Computed values

W3MoS3Se5 (Cm), -0.8% biaxial strain in the (100) plane
functional: PBE+D3(BJ)
average volume per atom: 18.7 Å³/atom

indium ruthenium fluoride InRuF<sub>4</sub> (P-43m)
functional: PBEsol
average volume per atom: 19.5 Å³/atom

GeSSe (P3m1)
functional: PET-OMat-S+D3(BJ) (machine-learned potential)
average volume per atom: 21.3 Å³/atom

iridium silicide IrSi (F-43m), at 12 GPa
functional: PBE
average volume per atom: 17.9 Å³/atom
lab value: IrSi (Pnma) at ambient pressure: volume = 13.99 Å³/atom (diffraction)

Ge<sub>2</sub>OF<sub>2</sub> (C2/m), -1% biaxial strain in the (001) plane
functional: vdW-DF-cx
average volume per atom: 15.3 Å³/atom

ordered Si<sub>0.5</sub>Ge<sub>0.375</sub>Sn<sub>0.125</sub> (Pm), -1.5% biaxial strain in the (100) plane
functional: GFN1-xTB (tight binding)
average volume per atom: 23.2 Å³/atom

tungsten titanium vanadium oxide W<sub>2</sub>TiVO<sub>8</sub> (Immm), +2.4% biaxial strain in the (001) plane
functional: PET-OMat-S (machine-learned potential)
remark: not the ground state; doubtful: it relaxed to a cell whose proportions differ from the given one's by over 8%
average volume per atom: 11.9 Å³/atom

calcium bismuth chloride Ca<sub>2</sub>BiCl (P3m1)
functional: PET-MAD-S 1.6 (machine-learned potential)
average volume per atom: 35.0 Å³/atom

CSi<sub>2</sub> (P-3m1), +1.5% uniaxial strain along [11-20]
functional: Tersoff (force field)
average volume per atom: 12.9 Å³/atom

Ca<sub>2</sub>Mn<sub>2</sub>SiO<sub>7</sub> (P2<sub>1</sub>)
functional: PBE+U
average volume per atom: 13.0 Å³/atom

CsCl-type CsI (Pm-3m)
functional: SevenNet-0 (machine-learned potential)
average volume per atom: 51.8 Å³/atom
lab value: volume = 47.62 Å³/atom (diffraction)

Zn<sub>2</sub>CuGeO<sub>4</sub> (R3m)
functional: SevenNet-0 (machine-learned potential)
average volume per atom: 12.5 Å³/atom

ordered Pt<sub>2</sub>Ge<sub>0.5</sub>Si<sub>0.5</sub> (C2/m)
functional: r2SCAN
average volume per atom: 16.1 Å³/atom

PbSi<sub>5</sub>C<sub>3</sub>Ge<sub>3</sub> (P3m1), +2.25% uniaxial strain along [1-100]
functional: GFN1-xTB (tight binding)
average volume per atom: 17.9 Å³/atom

ordered Sc<sub>0.6</sub>Ga<sub>0.4</sub>N (I4/mmm), -1.2% biaxial strain in the (001) plane
functional: PET-OMat-S+D3(BJ) (machine-learned potential)
average volume per atom: 10.5 Å³/atom

Ti4N4SO (Cm)
functional: MACE-MPA-0+D3(BJ) (machine-learned potential)
average volume per atom: 16.7 Å³/atom

MgSiO3 (Imm2), started as Imm2
functional: rigid-ion Morse (force field)
average volume per atom: 9.1 Å³/atom
lab value: MgSiO3 (Pbca): volume = 10.42 Å³/atom (diffraction)

lithium copper titanium sulfide LiCuTi<sub>4</sub>S<sub>8</sub> (F-43m), +2% uniaxial strain along [111]
functional: GFN1-xTB (tight binding)
average volume per atom: 17.5 Å³/atom

yttrium scandium nitride YScN<sub>2</sub> (C2/m)
functional: PET-MAD-S 1.6+D3(BJ) (machine-learned potential)
average volume per atom: 12.9 Å³/atom

TaMn<sub>2</sub> Laves phase, -3% biaxial strain in the (10-10) plane
functional: MACE-MPA-0 (machine-learned potential)
average volume per atom: 12.7 Å³/atom
lab value: unstrained TaMn2 (P63/mmc): volume = 13.26 Å³/atom (diffraction)

lead hafnium titanium oxide Pb<sub>3</sub>HfTi<sub>2</sub>O<sub>9</sub> (P4/mmm)
functional: SevenNet-l3i5 (machine-learned potential)
average volume per atom: 13.2 Å³/atom

antifluorite Mg<sub>2</sub>Sn (Fm-3m)
functional: PBEsol
average volume per atom: 25.6 Å³/atom
lab value: volume = 25.80 Å³/atom (diffraction)

AuBSi (P6<sub>3</sub>/mmc)
functional: MACE-MPA-0 (machine-learned potential)
remark: doubtful: it relaxed to a cell whose proportions differ from the given one's by over 8%
average volume per atom: 14.0 Å³/atom

Si<sub>2</sub>CGe (P3m1), +0.75% uniaxial strain along [1-100]
functional: CHGNet 0.3.0 (machine-learned potential)
average volume per atom: 14.6 Å³/atom